Computed values

Experiment gives Sb2Se2Te (R3m) a volume of 28.79 Å³/atom (diffraction). PBE+D3(BJ) predicts that Sb$_2$Se$_2$Te in R3m has a volume of 27.9 Å³ per atom.
PBEsol gives ordered Sn$_{1.5}$Si$_{3.5}$C in Cm a volume of 18.0 Å³ per atom.
PBEsol gives InAlS$_3$ in Cm a volume of 20.7 Å³ per atom.
Measurements on RbF (Fm-3m) find a volume of 22.43 Å³/atom (diffraction). r2SCAN gives rock-salt RbF in Fm-3m a volume of 22.4 Å³ per atom.
In the lab, GaAs (F-43m) shows a volume of 22.59 Å³/atom (diffraction). PBE gives cubic gallium monoarsenide a volume of 23.7 Å³ per atom.
PET-OMAD-S (machine-learned potential) gives Au$_3$AgIn in P3m1 a volume of 19.8 Å³ per atom.
MACE-MPA-0 (machine-learned potential) gives BaSrZnTeO$_6$ in F$\bar{4}$3m a volume of 13.7 Å³ per atom.
MACE-MPA-0 (machine-learned potential) predicts that Cu3AgO2 in R-3m has a volume of 14.5 Å³ per atom.